| crystal | symmetry | system | method | remark | result | experiment |
|---|---|---|---|---|---|---|
| Sr$_{2}$Ag$_{4}$Zn$_{3}$In | C222 | zinc-site copper (8-fold site), 1 in 9 | PBEsol | - | substitution energy 0.5 eV | - |
| Li2CaMgBr6 | R3 | - | PBEsol | - | electron effective mass 0.33 m_e | - |
| Cu$_{3}$Ge | Pm-3m | (111) surface, 14.8 Å film | PET-OMat-S (machine-learned potential) | - | surface energy 0.9 J/m2 | - |
| Sc$_{2}$GeSb$_{2}$Te$_{7}$ | P-3m1 | tellurium-site bismuth (next to 3 Sc), 1 in 21 | HSE06 | - | calculated gap between filled and empty levels 0.000 eV | - |
| Mn2Ga2Se5 | - | sheet | r2SCAN | not the ground state | density of states within about 0.4 eV of the Fermi level 0.083 states/eV per atom; spin polarisation near the Fermi level 63.29 %; largest spin moment on one atom 4.536 μB | - |
| Co$_{3}$Al$_{2}$Si | P4/mmm | - | HISS | - | density of states within about 0.4 eV of the Fermi level 0.241 states/eV per atom; spin polarisation near the Fermi level -2.70 %; largest spin moment on one atom 1.036 μB | - |
| K$_{2}$OsO$_{2}$Cl$_{4}$ | I4/mmm | - | HSE06 | - | lattice constant a 7.129 Å; lattice constant c 8.850 Å; density 3.266 g/cm³; mean distance to the nearest neighbour 2.382 Å; shortest distance between two atoms 1.719 Å | a = 7, c = 8.77 Å (S1_2), density 3.42 g/cm³ |
| scheelite-type YVO$_{4}$ | - | yttrium-site silver, 1 in 4 | DD-RSH-CAM | doubtful | calculated widest gap near the Fermi level 2.797 eV | undoped YVO4 (zircon, I41/amd): band gap 3.8 eV (single crystal, optical absorption and reflectance) |
| wurtz-stannite Cu$_{2}$ZnSiS$_{4}$ | - | silicon-site bismuth, 1 in 4 | LDA | doubtful: the moment doesn't fit the electron count, so bands are partly filled on this k-mesh | net spin moment of the cell 0.840 μB; largest spin moment on one atom 0.140 μB | - |
| HfTiSe$_{4}$ | P2/m | - | r2SCAN+D3(BJ) | - | energy of mixing from HfSe2 and TiSe2 in the P-3m1 structure 15.91 meV/atom | - |
| La2PdGa10 | I4/mmm | (101) surface, 8.6 Å film | r2SCAN | - | density of states within about 0.2 eV of the Fermi level 0.378 states/eV per atom | - |
| AuAl | Cmcm | aluminum-site indium, 1 in 12 | r2SCAN+SOC | doubtful | density of states within about 0.4 eV of the Fermi level 0.249 states/eV per atom | - |
| Sc4ZrN4 | I4/m | (101) surface, 11.4 Å film | HISS | - | calculated band gap 0.0 eV | - |
| BaMnRhP2 (barium manganese rhodium phosphide) | I-4m2 | (100) face, 3.9 Å thick film | SOGGA | - | work function 4.3 eV | - |
| B$_{3}$Si | Imma | - | HSE06 | - | calculated widest gap near the Fermi level 2.154 eV; calculated gap between filled and empty levels 2.154 eV | band gap 2.0 eV (diffuse reflectance) |
| Hg$_{4}$Ag$_{2}$Pd$_{3}$ | Fmm2 | - | OFR2 | doubtful: it includes the strain energy of another functional's geometry | energy of mixing from Hg4Ag5 and Hg4Pd5 in the I4/mmm structure -20.47 meV/atom | - |
| half-Heusler TiNiSb | - | nickel-site copper, 1 in 8 | HSE06 | doubtful: it includes the strain energy of another functional's geometry | substitution energy 1.8 eV | - |
| CaZrNbVO$_{8}$ | I-4m2 | - | mBJ | - | calculated band gap 3.9 eV | - |
| alpha-PbO2-type GeO$_{2}$ | - | germanium-site lithium, 1 in 8 | PBEsol | - | net spin moment of the cell 3 μB; largest spin moment on one atom 0.318 μB | - |
| Ni$_{5}$Al$_{2}$Ge | C2/m | aluminum-site copper, 1 in 8 | LDA | doubtful: it includes the strain energy of another functional's geometry | substitution energy 0.7 eV | - |
| Fr$_{2}$TeS$_{2}$ | Cmc2$_{1}$ | - | PET-MAD-S 1.6 (machine-learned potential) | without LO-TO splitting | highest zone-center phonon 336 cm-1 | - |
| TiNbAlN | P-6m2 | neutral aluminum-site vacancy (next to 6 Al and 6 Nb), 32-atom cell | r2SCAN | - | mean outward shift of the defect site's first shell of neighbours -0.011 Å; largest shift of a host atom 0.055 Å | - |
| Sc$_{4}$Pt$_{3}$Ge | Pmm2 | - | r2SCAN+rVV10 | - | density of states within about 0.4 eV of the Fermi level 0.643 states/eV per atom | - |
| Ti$_{6}$PdAu | Pm-3 | - | r2SCAN+SOC | - | density of states within about 0.4 eV of the Fermi level 1.141 states/eV per atom | - |
| K$_{2}$TeBr$_{4}$I$_{2}$ | C2/m | (001) surface, 19.3 Å film | r2SCAN | - | ionization potential 6.1 eV | - |
| TiNbRu$_{3}$Al | Amm2 | - | vdW-DF-cx | - | calculated band gap 0.0 eV | - |
| SiSn | I-4 | silicon-site arsenic (next to 4 Si), 1 in 15 | HSE06 | doubtful: it includes the strain energy of another functional's geometry | substitution energy 0.9 eV | - |
| Ti$_{2}$Rh | I4/mmm | (110) surface, 4.3 Å film | r2SCAN | - | mean distance to the nearest neighbour 2.503 Å; distance between the film's outermost nuclei 2.032 Å; shortest distance between two atoms 2.503 Å | - |
| Mg$_{4}$PdAu$_{2}$ | R-3m | (0001) surface, 14.6 Å film | r2SCAN | - | mean distance to the nearest neighbour 2.753 Å; distance between the film's outermost nuclei 12.79 Å; shortest distance between two atoms 2.747 Å | - |
| Y4Nb2Ir8GaSi5 | Cmm2 | far pair | r2SCAN | - | density of states within about 0.4 eV of the Fermi level 0.540 states/eV per atom; interaction energy of the pair (negative for attraction) 0.064 eV | - |
| SnGeSe$_{3}$ | P2$_{1}$/c | freestanding sheet, 2 layers | r2SCAN+rVV10 | - | electron effective mass 1.09 m_e | - |
| Ti$_{2}$PtAl$_{3}$ | Cmmm | - | AM05 | - | density of states within about 0.4 eV of the Fermi level 0.652 states/eV per atom | - |